Crystal & Symmetry & System & Method & Remark & Result & measured \\
\hline
trigonal ordered MoS0.25Se0.75Te & No. 156 & +0.8% biaxial strain in the (0001) plane & PET-OMat-S+D3(BJ) (machine-learned potential) & - & volume per atom 21.8 Å^3/atom & - \\
monoclinic ordered GaSe0.25S0.75 & No. 6 & - & PET-OMat-S (machine-learned potential) & - & E_f -0.56 eV/atom & - \\
PtCuTe2 & P4/mmm & - & PBEsol & - & electronic DOS in a window of about ±0.2 eV centered on the Fermi energy 0.579 states/eV per atom; average band velocity magnitude at EF 8.456 10⁵ m/s & - \\
Co5Ni2SiGe3 & P-6m2 & - & r2SCAN & - & magnetic moment 0.42 μB/atom & - \\
Ge & P43212 & - & r2SCAN & - & K0 64 GPa & bulk modulus = 76 GPa (Ge-III, st12, pressure derivative fixed at 5, compression) \\
monoclinic AlCl3 & No. 12 & +1% biaxial strain in the (001) plane & revPBE+D3(BJ) & - & strain energy per atom 1.375 meV/atom; average in-plane stress (tensile positive) 1.005 GPa & - \\
tetragonal Ga3PSb2 & No. 119 & on the lattice of In3PSb2 & PBE & - & mean nearest-neighbour distance 2.751 Å; ⟨d⟩ from the Ga site to its 4 NNs 2.778 Å & - \\
tetragonal ordered Sn0.0625Ge0.0625Si0.875 & No. 111 & - & MACE-MPA-0 (machine-learned potential) & - & volume per atom 21.5 Å^3/atom & - \\
SiGe3N4O2 & P1 & +1.6% uniaxial strain along [010] & PBE & - & strain energy per atom 1.521 meV/atom; uniaxial stress (+ tensile, − compressive) 2.453 GPa & - \\
Pt3S3Te2Se & - & two-dimensional crystal, +2% biaxial strain in its plane & PBE & - & strain energy per atom 7.999 meV/atom; mean normal membrane stress (tension positive) 1.648 N/m & - \\
SnSi5C4Ge2 & Cm & +0.75% biaxial strain in the (010) plane & r2SCAN & - & electronic DOS in a window of about ±0.4 eV centered on the Fermi energy 0.083 states/eV per atom; strain energy per atom 1.676 meV/atom; average in-plane stress (tensile positive) 2.424 GPa & - \\
cubic perovskite BaTiO3 & - & - & GW (G₀W₀@PBEsol) & - & calculated Eg (direct) 3.312 eV & band gap = 3.41 eV (thermal gap from high-temperature equilibrium conductivity (above 600 C), conductivity minimum vs PO2) \\
hexagonal Hf3Ni & No. 194 & at 5 GPa & PBEsol & - & volume per atom 17.7 Å^3/atom & - \\
trigonal ordered Cd0.5Zn0.5O & No. 156 & +1.5% biaxial strain in the (0001) plane & PBE & - & frequency of the lowest Γ-point optical mode (negative values denote imaginary frequencies) 70.09 cm^-1 & - \\
γ-CuBr & F-43m & - & GW (G₀W₀@PBE) & - & calculated Eg (direct) 1.303 eV & band gap = 2.91 eV (zinc blende, 300 K) \\
orthorhombic SnPb3SSe2Te & No. 25 & - & PBE & doubtful: it includes the strain energy of another functional's geometry & relative energy vs. Pmmm ordering 5.742 meV/atom & - \\
monoclinic HfO2 & No. 14 & - & WC & doubtful: it includes the strain energy of another functional's geometry & energy relative to the fluorite phase -70.55 meV/atom & - \\
orthorhombic B4N3As & No. 25 & - & LDA & doubtful: it includes the strain energy of another functional's geometry & E_f -0.45 eV/atom & - \\
alpha-Ta2C & P-3m1 & -0.5% biaxial strain in the (0001) plane & PET-MAD-S 1.6 (machine-learned potential) & without LO-TO splitting & highest Γ-point phonon frequency 610 cm^-1 & - \\
rhombohedral Cs4TlNbBr12 & No. 166 & - & SevenNet-l3i5 (machine-learned potential) & - & K0 7 GPa & - \\
LiY6Ag & P-6m2 & - & SevenNet-l3i5 (machine-learned potential) & - & E_f 0.08 eV/atom & - \\
monoclinic ordered MgS0.25Se0.75 & No. 6 & -3.6% uniaxial strain along [001] & PBEsol & - & lattice parameter along the a axis 6.743 Å; b-axis length 4.244 Å; lattice constant c 6.966 Å; theoretical density 3.050 g/cc; mean nearest-neighbour distance 2.499 Å; shortest Se–X distance (X in the first shell) 2.538 Å & - \\
triclinic KCoP2O7 & No. 2 & - & PBE+U & - & largest on-site spin moment 3.090 μB & - \\
hexagonal NaO & No. 189 & - & PBE & - & εs 6.1 & - \\
cubic BaZrO3 & - & started as Pm-3m & rigid-ion Morse (force field) & - & volume per atom 14.8 Å^3/atom & volume = 14.73 Å³/atom (diffraction) \\
rhombohedral Cd2PCl & No. 160 & +2.4% biaxial strain in the (0001) plane & vdW-DF-cx & - & calculated band gap 0.00 eV & - \\
V3Mn & Cmmm & -1.2% uniaxial strain along [001] & PBE+rVV10L & - & electronic DOS in a window of about ±0.2 eV centered on the Fermi energy 0.952 states/eV per atom; strain energy per atom 1.237 meV/atom; uniaxial stress (+ tensile, − compressive) -2.470 GPa & - \\
orthorhombic ordered TiTa0.5Nb0.5SiGe & No. 25 & +2% biaxial strain in the (010) plane & PBEsol & doubtful: it includes the strain energy of another functional's geometry & strain energy per atom 18.27 meV/atom & - \\
hexagonal NbWCo6 & No. 187 & - & PBEsol & - & volume per atom 11.3 Å^3/atom & - \\
rhombohedral Li8PbO6 & No. 148 & +4.5% shear strain between [1-100] and [0001] & PBE+D3 & doubtful & direction-averaged hole mass mh (harmonic mean) 2.137 m₀ & - \\
h-BN & - & at 3 GPa & PBE & doubtful & direction-averaged hole mass mh (harmonic mean) 0.887 m₀ & - \\
rhombohedral ordered Zr0.2Ti0.8N & No. 166 & -0.8% biaxial strain in the (10-10) plane & PBE & - & calculated band gap 0.00 eV & - \\